Calculations on La3BiSe3 (C2/m) with HISS yield a volume of 37 Å³ per atom. With PBEsol, we obtain for MgMoN2 (P63/mmc) (-1.5% biaxial strain in the (10-10) plane) a volume of 9 Å³ per atom. When unstrained MgMoN2 (P63/mmc) is measured, the volume is 9.68 Å³/atom (298 K, diffraction). Calculations on Al3InN3P (Pm) with PBEsol yield a volume of 14 Å³ per atom. Calculations on antiperovskite Co3CuN with HSE06 yield a volume of 11 Å³ per atom. Calculations on Ca2ZrSnN4 (P2/m) (at 2 GPa) with HSE12s yield a volume of 13 Å³ per atom. Calculations on GeO2Sn (P4/nmm) (ε_[100] = +2%, uniaxial) with LDA yield a volume of 15 Å³ per atom. With BEEF-vdW, we obtain for CaGaN3Sr2 (P4/mmm) a volume of 19 Å³ per atom. With PBEsol, we obtain for GaIn3As4 (P2/m) (at 3 GPa) a volume of 21 Å³ per atom. Calculations on TaF4 (I4/mmm) with LDA yield a volume of 12 Å³ per atom. Calculations on GaAl4N5 (Imm2) with PBEsol yield a volume of 11 Å³ per atom. Calculations on GaRhZn2 (P4/mmm) with PBEsol yield a volume of 14 Å³ per atom. With r²SCAN, we obtain for BrCl3CsMgRb (I4mm) (biaxially strained by +1% in the (001) plane) a volume of 32 Å³ per atom. With HSE12, we obtain for GaInMo2O8 (Imm2) a volume of 11 Å³ per atom. With HISS, we obtain for Cu3VZn2 (P4/mmm) a volume of 13 Å³ per atom. Calculations on CSiSn2 (R3m) with LDA yield a volume of 19 Å³ per atom. With r²SCAN, we obtain for AsLi2Rb (R-3m) a volume of 25 Å³ per atom.